MgHgZnCdTe4 (space group Cm); GAM; lowest zone-centre optic mode frequency (negative when imaginary) 24.97 cm^-1
Sr2CaAl3 (space group P4/mmm), on the lattice of Sr2CaMg3; r2SCAN; average nearest-neighbor distance ⟨dNN⟩ 3.430 Å; Al-site bond distance averaged over the first neighbor shell 3.736 Å
Mg2TiTaN4 (space group P2/m); PBEsol; E_form -1.36 eV/atom
Ag2Hf (space group No. 129), at 5 GPa; r²SCAN+SOC; cell volume per atom 18.1 Å³ per atom
β-gallium mononitride, -1.2% equibiaxial strain in (110); PBEsol; energy relative to the unstrained structure 4.316 meV per atom; mean in-plane normal stress in the tension-positive convention -4.998 GPa
hexagonal Mn3Ge (space group No. 194), +2.4% equibiaxial strain in (0001); LDA+SOC; N(E) within ~0.2 eV of EF 1.326 states/eV per atom; largest atomic spin magnetic moment 2.823 μ_B; maximum magnitude of the site-projected orbital moment 0.011 μ_B [experiment: unstrained Mn3Ge (hexagonal, breathing kagome, P63/mmc): ordered moment = 2.2 μB (for Mn, 10 K, polarized neutron diffraction)]
Bi2MgO6 (space group No. 162); HSE06; ρ_calc 7.745 g/cm³; average nearest-neighbor distance ⟨dNN⟩ 2.104 Å; a-axis lattice constant 5.411 Å; c-axis lattice parameter 4.551 Å; ⟨dNN⟩ (Bi site, 6-fold coordination) 2.093 Å
Ta2ZrHfGe2 (space group No. 107); MACE-MPA-0 (machine-learned potential); lowest zone-centre optic mode frequency (negative when imaginary) 84.91 cm^-1
Zn3AuSc4 (space group No. 123); PBEsol; cell volume per atom 18.2 Å³ per atom
MnIr3 (space group P4/mmm); PBEsol+DMFT (remark: not the ground state); maximum PM-phase persistent d-shell moment 1.676 μ_B; largest instantaneous d-shell magnetic moment 2.583 μ_B; ratio of the quasiparticle effective mass to the band mass 2.390
Rh5Nb (space group No. 65), +1.2% equibiaxial strain in (001); r2SCAN; lowest zone-centre optic mode frequency (negative when imaginary) 135.7 cm^-1
BaPbSe2 (space group R-3m); PBEsol; lowest zone-centre optic mode frequency (negative when imaginary) 46.80 cm^-1; directionally averaged lattice thermal conductivity κL at 300 K 1.276 W/(m·K); lattice thermal conductivity perpendicular to the c axis at 300 K 1.265 W/(m·K); lattice thermal conductivity κL along c at 300 K 1.298 W/(m·K); isotropic average of the lattice thermal conductivity tensor at 300 K in the absence of isotopic disorder 1.280 W/(m·K)
PtNb2S4Se2 (space group C2/m); HISS; theoretical bandgap 0.00 eV
Ba5Se4Te (space group No. 71); r2SCAN; E_form -2.32 eV/atom
ZnW (space group No. 11); r2SCAN; theoretical bandgap 0.00 eV
Al8CoFeHf2 (space group No. 139); r2SCAN; N(E) within ~0.4 eV of EF 0.323 states/eV per atom; DOS spin polarization near EF 11.66 %; largest atomic spin magnetic moment 1.260 μ_B